Formula & Space group & Method & Remark & Result & measured \\
\hline
Fe-Co compound Fe$_2$Co & No. 164 & DFT-r2SCAN & - & largest atomic magnetic moment 2.95 μB; J$_s$ 2.45 T; unsigned degree of spin polarisation at E$_F$ 32 %; E(lowest non-FM order) − E(FM) 267 meV per magnetic atom & Fe2Co (phase not stated): saturation magnetisation 2.43 T (298 K, saturation induction, approximate composition) \\
tungsten cobalt germanide (W$_2$CoGe) & No. 129 & DFT-r2SCAN & - & largest atomic magnetic moment 1.73 μB; J$_s$ 0.00 T; unsigned degree of spin polarisation at E$_F$ 0.00 %; E(lowest non-FM order) − E(FM) -39.1 meV per magnetic atom & - \\
RbMn7Ge2 & Cmcm & DFT-r2SCAN & the magnetic order is undecided & largest atomic magnetic moment 3.84 μB; J$_s$ 0.00 T; unsigned degree of spin polarisation at E$_F$ 0.00 % & - \\
Cs-Ti-Bi compound CsTi$_3$Bi$_3$ & No. 12 & r2SCAN+rVV10 & the magnetic order is undecided & largest atomic magnetic moment 0.86 μB; J$_s$ 0.00 T; unsigned degree of spin polarisation at E$_F$ 0.00 %; E(lowest non-FM order) − E(FM) -4 meV per magnetic atom & - \\
cesium titanium oxide (Cs$_3$Ti$_8$O$_{16}$) & No. 12 & DFT-r2SCAN & the magnetic order is undecided & largest atomic magnetic moment 0.40 μB; J$_s$ 0.00 T; unsigned degree of spin polarisation at E$_F$ 0.00 %; E(lowest non-FM order) − E(FM) 0.0 meV per magnetic atom & - \\
vanadium aluminum germanide (VAl$_2$Ge) & No. 139 & DFT-r2SCAN & - & largest atomic magnetic moment 1.36 μB; J$_s$ 0.00 T; unsigned degree of spin polarisation at E$_F$ 0.00 %; E(lowest non-FM order) − E(FM) -58 meV per magnetic atom & - \\
sodium vanadium oxide (NaV$_2$O$_5$) & No. 12 & DFT-r2SCAN & - & largest atomic magnetic moment 0.41 μB; J$_s$ 0.00 T; E(lowest non-FM order) − E(FM) -4 meV per magnetic atom & - \\
BaFeO$_2$F & No. 152 & DFT-HSE06 & - & largest atomic magnetic moment 3.85 μB; J$_s$ 0.00 T; E(lowest non-FM order) − E(FM) -248 meV per magnetic atom & BaFeO2F (6H hexagonal perovskite, P63/mmc): ordered moment 3.65 μB (for Fe, 300 K, neutron powder diffraction) \\
corundum-type V2O3 & R-3c & DFT-HSE06 & the magnetic order is undecided & largest atomic magnetic moment 1.48 μB; J$_s$ 0.00 T; E(lowest non-FM order) − E(FM) -26.5 meV per magnetic atom & ordered moment 1.2 μB (for V) \\
Fe4NiSb4 & I4/m & DFT-r2SCAN & - & largest atomic magnetic moment 2.78 μB; J$_s$ 0.75 T; unsigned degree of spin polarisation at E$_F$ 1 %; E(lowest non-FM order) − E(FM) 22 meV per magnetic atom & - \\
chromic arsenate & No. 62 & DFT-r2SCAN & - & largest atomic magnetic moment 2.37 μB; J$_s$ 0.00 T; E(lowest non-FM order) − E(FM) -1 meV per magnetic atom & - \\
copper tantalum oxide (Cu$_3$Ta$_4$O$_{12}$) & No. 204 & DFT-r2SCAN & the magnetic order is undecided & largest atomic magnetic moment 0.28 μB; J$_s$ 0.05 T; unsigned degree of spin polarisation at E$_F$ 100 %; E(lowest non-FM order) − E(FM) 1 meV per magnetic atom & - \\
Mn-Fe-Al compound MnFe$_2$Al$_2$ & No. 65 & DFT-r2SCAN & - & largest atomic magnetic moment 3.32 μB; J$_s$ 0.00 T; unsigned degree of spin polarisation at E$_F$ 0.00 %; E(lowest non-FM order) − E(FM) -24 meV per magnetic atom & - \\
perovskite CaMoO$_3$ & - & DFT-r2SCAN & - & largest atomic magnetic moment 0.86 μB; J$_s$ 0.00 T; unsigned degree of spin polarisation at E$_F$ 0.00 %; E(lowest non-FM order) − E(FM) -90 meV per magnetic atom & - \\
Ti-Fe-In compound Ti$_6$Fe$_5$In$_2$ & No. 65 & DFT-r2SCAN & the magnetic order is undecided & largest atomic magnetic moment 1.90 μB; J$_s$ 0.10 T; unsigned degree of spin polarisation at E$_F$ 23 % & - \\
Pd33Se4 & Amm2 & r2SCAN+rVV10 & the magnetic order is undecided & largest atomic magnetic moment 0.46 μB; J$_s$ 0.17 T; unsigned degree of spin polarisation at E$_F$ 56 % & - \\
silver rhodium oxide (AgRh$_2$O$_4$) & No. 10 & DFT-r2SCAN & - & largest atomic magnetic moment 0.22 μB; J$_s$ 0.00 T; unsigned degree of spin polarisation at E$_F$ 0.00 %; E(lowest non-FM order) − E(FM) -9 meV per magnetic atom & - \\
triiron silicide & No. 194 & DFT-r2SCAN & - & largest atomic magnetic moment 2.51 μB; J$_s$ 1.82 T; unsigned degree of spin polarisation at E$_F$ 17 % & Fe3Si (Fm-3m): ordered moment 1.2 μB (for Fe), saturation magnetisation 1.24 T \\
lithium rhodium oxide (LiRh$_3$O$_6$) & No. 8 & DFT-r2SCAN & the magnetic order is undecided & largest atomic magnetic moment 0.39 μB; J$_s$ 0.00 T; unsigned degree of spin polarisation at E$_F$ 0.00 %; E(lowest non-FM order) − E(FM) -2 meV per magnetic atom & - \\
Ce$_2$AsO$_2$ & No. 62 & DFT-r2SCAN & the magnetic order is undecided & largest atomic magnetic moment 0.69 μB; J$_s$ 0.13 T; unsigned degree of spin polarisation at E$_F$ 100 %; E(lowest non-FM order) − E(FM) 3 meV per magnetic atom & - \\
SrCaNi4 & F-43m & DFT-r2SCAN & the magnetic order is undecided & largest atomic magnetic moment 0.21 μB; J$_s$ 0.08 T; unsigned degree of spin polarisation at E$_F$ 9 %; E(lowest non-FM order) − E(FM) 2 meV per magnetic atom & - \\
Pb$_8$Zr$_7$TcO$_{23}$F & No. 1 & DFT-r2SCAN & the magnetic order is undecided & largest atomic magnetic moment 1.16 μB; J$_s$ 0.04 T & - \\
UZrC2 & R-3m & DFT-r2SCAN & - & largest atomic magnetic moment 0.84 μB; J$_s$ 0.00 T; unsigned degree of spin polarisation at E$_F$ 0.00 %; E(lowest non-FM order) − E(FM) -21 meV per magnetic atom & - \\
AgCo2O4 & Fd-3m & DFT-r2SCAN & - & largest atomic magnetic moment 0.23 μB; J$_s$ 0.16 T; E(lowest non-FM order) − E(FM) 21 meV per magnetic atom & - \\